Computed values

| formula | space group | system | experiment | method | remark | result |
|---|---|---|---|---|---|---|
| Ag5Cl2PS4 | Amm2 | (010) plane strained biaxially by +1.6% | - | GLLB-SC | - | hole mass (harmonic mean over directions) 1.317 m_e |
| cesium tetrafluoroaluminate | I-4m2 | - | - | DFT-PBEsol | - | formation energy -3.28 eV per atom |
| HfSi4TiZr2 | Pm | - | - | DFT-PBEsol | - | shortest distance from Zr to its first shell of neighbours 2.684 Å; longest distance from Zr to its first shell of neighbours 2.923 Å |
| C15 Mo2Zr | Fd-3m | - | - | DFT (LDA) | - | density of states within about 0.2 eV of the Fermi level 0.562 states/eV per atom |
| GaN2Sc | P4/mmm | - | - | DFT-PBEsol | - | energy relative to the R-3m order 58.26 meV/atom |
| K2NaWF6 | Fm-3m | - | - | WC | - | density of states within about 0.2 eV of the Fermi level 1.639 states/eV per atom |
| copper(I) bromide | P6_3/mmc | - | CuBr (F-43m): volume 23.09 Å³/atom (diffraction) | MS2 | - | volume 21.6 Å³ per atom |
| SrEuTi2O6 | Fm-3m | at 12 GPa | - | DFT-PBEsol | - | lattice constant a 7.630 Å; density 6.450 g/cm³; mean distance to the nearest neighbour 2.065 Å; shortest distance from O to its first shell of neighbours 1.907 Å; longest distance from O to its first shell of neighbours 1.907 Å; change in volume -5.452 % |
| LuO8Ta2Y | P2 | - | - | DFT-PBEsol | - | static dielectric constant 17.1 |
| AgCu5Sn2 | Pm | -1% biaxial strain in the (010) plane | - | DFT-PBEsol | - | longest distance from Ag to its first shell of neighbours 2.875 Å; strain normal to the (010) plane 1.198 % |
| GeSiN2O | P21 | -1.2% biaxial strain in the (001) plane | - | DFT (LDA) | - | energy relative to the unstrained cell 3.008 meV/atom; mean in-plane stress, positive in tension -2.975 GPa |
| S5Ta2 | Cmmm | - | - | DFT-PBEsol | - | volume 23.9 Å³ per atom |
| Bi4Ca2FeMo | P-4m2 | - | - | DFT-PBEsol | doubtful: it includes the strain energy of another functional's geometry | formation energy -0.12 eV per atom |
| rutile titanium dioxide | - | uniaxial strain ε = +2% along [100] | - | DFT-PBEsol | - | energy relative to the unstrained cell 1.637 meV/atom; uniaxial stress, positive in tension 2.794 GPa |
| C1b MnNiSb | - | under an applied pressure of 20 GPa | MnNiSb (C1b, F-43m) at ambient pressure: saturation moment per atom 1.28 μB | DFT-r2SCAN | - | net magnetic moment 1.33 μB per atom |
| C3Ge2Si3Sn2 | R3m | (0001) plane strained biaxially by +0.8% | - | MACE-MPA-0 (machine-learned potential) | - | energy relative to the unstrained cell 1.259 meV/atom; mean in-plane stress, positive in tension 1.441 GPa |